Computed values

Task: estimate the DFT-r2SCAN result for zircon-type gadolinium vanadate.
Answer: magnetic moment per atom 0.00 μB per atom

Q: What does G0W0 from r2SCAN give for B20 RuGe?
A: The computed Eg,dir − Eg (G0W0, no excitonic effects) is 0.12 eV.

Task: estimate the DFT-r2SCAN result for Sc5O7 in C2/m.
Answer: mass per unit volume 4.27 g cm⁻³, decomposition energy (negative if stable) 57 meV per atom, atomisation energy per atom 7.03 eV per atom and DOS at EF 0.12 per eV per atom

Task: estimate the DFT-r2SCAN result for Pd3Au2Bi in P-3m1.
Answer: E_f -0.17 eV per atom

Task: estimate the DFT-r2SCAN result for Ti2Nb2C3 in C2/m.
Answer: average volume per atom 12.1 Å^3/atom

Measurements on Li2O (Fm-3m) find a volume of 8.19 Å³/atom (diffraction).
Task: estimate the r2SCAN+rVV10 result for Li2O in Fm-3m.
Answer: average volume per atom 8.0 Å^3/atom

Task: estimate the DFT-r2SCAN result for cadmium sulphate (CdSO4) in F-43m.
Answer: shear modulus 3 GPa and Young's modulus of elasticity 9 GPa

Task: estimate the DFT-r2SCAN result for a (023)-oriented Sc4ZnS2 surface in Cmcm.
Answer: surface energy σ 1.15 J/m²

Task: estimate the DFT-HSE06 result for CuAl3As2Se2 in P-4m2.
Answer: computed minimum direct band gap 2.03 eV and computed Eg (with SOC) 1.97 eV

Task: estimate the PBEsol+DMFT at 600 K with a fixed double counting, paramagnetic result for Hf2NiAs in P21/m.
Answer: band gap of the paramagnetic state from DMFT 0.0 eV, DMFT mass enhancement 1/Z 1.07, γ per formula unit (DMFT) 6.5 mJ/(mol K²), largest instantaneous local magnetic moment along one axis from DMFT 1.05 μB and largest screened local moment along one axis from paramagnetic DMFT 0.05 μB

Task: estimate the r2SCAN+DMFT at 600 K with a fixed double counting, paramagnetic result for Y2NiRu3 in R-3m.
Answer: band gap of the paramagnetic state from DMFT 0.0 eV, DMFT mass enhancement 1/Z 1.16, γ per formula unit (DMFT) 7.9 mJ/(mol K²), largest instantaneous local magnetic moment along one axis from DMFT 1.51 μB and largest screened local moment along one axis from paramagnetic DMFT 0.09 μB

Q: What does r2SCAN+DMFT at 600 K with a fixed double counting give for Fe2Ir in Cmcm?
A: The DMFT magnetic-ion character of the band-edge states (lesser of the two edge values, 0 if there is no gap or a broad band defines it) is 0.00 % and the mean long-time local moment on iron in dynamical mean-field theory is 2.28 μB.

In the lab, BaSi2 (Pnma) shows a volume of 29.03 Å³/atom (diffraction).
Task: estimate the DFT-r2SCAN result for orthorhombic barium disilicide.
Answer: average volume per atom 29.5 Å^3/atom

Q: What does AFQMC on cohesion (against r2SCAN+rVV10) give for Ca4Bi2O in I4/mmm?
A: The AFQMC correction to the cohesive energy is -0.34 eV per atom.

Task: estimate the DFT-HSE06 result for Cs3OBr in P63/mmc.
Answer: computed minimum direct band gap 2.88 eV

Q: What does DFT-r2SCAN give for a (103)-oriented Th2NiZnGe2 surface in Pmm2?
A: The surface energy σ is 1.39 J/m².

Q: What does DFT-r2SCAN give for ordered Hf0.75Ti0.25N in R-3m?
A: The E_f is -1.88 eV per atom.

Task: estimate the r2SCAN+U result for TiTaO4 in I41md (gap: HSE06, wavelength: 589, thickness: 500).
Answer: computed Kane energy at the minimum direct band gap 0.00 eV

Q: What does DFT-HSE06 give for SrCaLa3AlO8 in Amm2?
A: The E_f is -3.20 eV per atom.

Q: What does DFT-r2SCAN give for Y3MgN in Imma?
A: The E_f is -0.83 eV per atom.

Task: estimate the r2SCAN+U result for TiV3O9 in Cc (remark: the magnetic order is undecided).
Answer: site magnetic moment (max.) 0.57 μB, saturation magnetic polarisation Js 0.058 T and energetic preference for ferromagnetism over the lowest-lying alternative ordering 1 meV per magnetic atom

Task: estimate the DFT-r2SCAN result for Rb2NaGaF6 in Fm-3m.
Answer: mass per unit volume 4.26 g cm⁻³, decomposition energy (negative if stable) -51 meV per atom and atomisation energy per atom 4.16 eV per atom

Q: What does DFT-r2SCAN give for a (110)-oriented V6NiGa surface in Pm-3?
A: The surface energy σ is 2.65 J/m².

Q: What does DFT-r2SCAN give for Fe2Co2Al in R-3m?
A: The E_f is -0.30 eV per atom.